ScHBr2 in P63/mmc, on the lattice of LuHBr2
functional: LDA+U
calculated smallest valence-to-conduction band gap at the same k-point: 2.389 eV

Ba₂TlKBr₆ in No. 146, at the lattice parameters of KTlPb₂Br₆
functional: HSE06
calculated smallest valence-to-conduction band gap at the same k-point: 5.034 eV

SrGeF₆ in No. 225, -2.4% (111) biaxial strain
functional: DD-r²SCANH+SOC
calculated smallest valence-to-conduction band gap at the same k-point: 13.45 eV

zinc-blende GaN in No. 216, -0.8% (001) biaxial strain
functional: r²SCANh
calculated smallest valence-to-conduction band gap at the same k-point: 2.867 eV
lab value: unstrained GaN (zincblende, F-43m): band gap 3.3 eV (0 K, direct)

NbGaO₄ in No. 18
functional: DD-r²SCANH
calculated smallest valence-to-conduction band gap at the same k-point: 4.324 eV

Zn₅Hg₃S₅Se₃ in No. 156, +2.4% (0001) biaxial strain
functional: r²SCAN+rVV10
calculated smallest valence-to-conduction band gap at the same k-point: 0.310 eV

AlN in No. 136, +2% (110) biaxial strain
functional: LDA
calculated smallest valence-to-conduction band gap at the same k-point: 3.913 eV
lab value: AlN (F-43m): smallest direct gap 5.93 eV (film, spectroscopic ellipsometry)

CdSiO₃ in No. 72
functional: GW (G0W0 from r²SCAN)
calculated smallest valence-to-conduction band gap at the same k-point: 5.066 eV
lab value: CdSiO3 (P21/c): band gap 5.1 eV (powder, 10 K, synchrotron UV-VUV luminescence excitation edge)

Mo₂AgLaO₈ in No. 82, +1.5% (001) biaxial strain
functional: DD-RSH-CAM
calculated smallest valence-to-conduction band gap at the same k-point: 5.576 eV

Sr₄O₂SBr₂ in No. 12
functional: evGW0@r²SCAN
calculated smallest valence-to-conduction band gap at the same k-point: 4.088 eV

Mg2Cd3S3Te2 in R3m, +1.6% uniaxial strain along [11-20]
functional: TASK
calculated smallest valence-to-conduction band gap at the same k-point: 1.527 eV

alpha-PbO in P4/nmm, -1.5% uniaxial strain along [001]
functional: HSE06
calculated smallest valence-to-conduction band gap at the same k-point: 3.329 eV
lab value: unstrained PbO (P4/nmm): smallest direct gap 2.84 eV (300 K, optical absorption)

TlK₂PO₄ in No. 44
functional: GW (G0W0 from r²SCAN)
calculated smallest valence-to-conduction band gap at the same k-point: 5.863 eV

Cd₄ZnS₂Te₃ in No. 160
functional: HSE12
calculated smallest valence-to-conduction band gap at the same k-point: 1.200 eV

HgMgGe₂As₄ in No. 82, -1.2% uniaxial strain parallel to [001]
functional: HSE06
calculated smallest valence-to-conduction band gap at the same k-point: 0.627 eV
E_strain: 0.552 meV per atom
uniaxial tensile stress (negative in compression): -0.581 GPa

chalcopyrite AgInSe2 in I-42d, -4.5% uniaxial strain along [110]
functional: HSE03
calculated smallest valence-to-conduction band gap at the same k-point: 0.790 eV
lab value: unstrained AgInSe2 (chalcopyrite, I-42d): band gap 1.23 eV (200 K, optical absorption)

Pb₂Ge₃SeTe₄ in No. 44
functional: evGW0@r²SCAN
calculated smallest valence-to-conduction band gap at the same k-point: 0.752 eV

LaPO4 in I41/a
functional: HSE06
calculated smallest valence-to-conduction band gap at the same k-point: 6.950 eV
harmonic mean of the directional hole effective masses: 2.489 m_e
G_H: 45.23 GPa
E_Hill: 122.9 GPa
elastic stiffness constant C11: 231.1 GPa
elastic stiffness constant C12: 118.4 GPa
lab value: LaPO4 (P21/c): optical gap 8.0 eV (host exciton creation energy near 10 K), shear modulus 58 GPa (polycrystal), Young's modulus 151 GPa (polycrystal)

HfAg₂LiNaS₄ in No. 111, +1% (001) biaxial strain
functional: GW (G0W0 from r²SCAN)
calculated smallest valence-to-conduction band gap at the same k-point: 3.807 eV

3R-MoTe2 in R3m
functional: r²SCAN+rVV10
calculated smallest valence-to-conduction band gap at the same k-point: 1.151 eV
lab value: MoTe2 (P63/mmc): smallest direct gap 1.03 eV (room-temperature photoluminescence)

perovskite-type TaRbO₃, at the lattice parameters of KTaO₃
functional: PBEsol
calculated smallest valence-to-conduction band gap at the same k-point: 2.554 eV

AgGaTe2 in I-42d, -0.75% uniaxial strain along [110]
functional: GW (G0W0 from HSE06)
calculated smallest valence-to-conduction band gap at the same k-point: 1.431 eV
lab value: unstrained AgGaTe2 (chalcopyrite, I-42d): band gap 1.32 eV (direct)

FeSr₂H₆ in No. 225
functional: GW (G0W0 from PBE)
calculated smallest valence-to-conduction band gap at the same k-point: 2.498 eV

NaScIn2Cl6 in R3
functional: HSE06
calculated smallest valence-to-conduction band gap at the same k-point: 4.315 eV
G_H: 5.91 GPa
E_Hill: 15.79 GPa
elastic stiffness constant C11: 27.97 GPa
elastic stiffness constant C12: 18.26 GPa
elastic stiffness constant C13: 10.89 GPa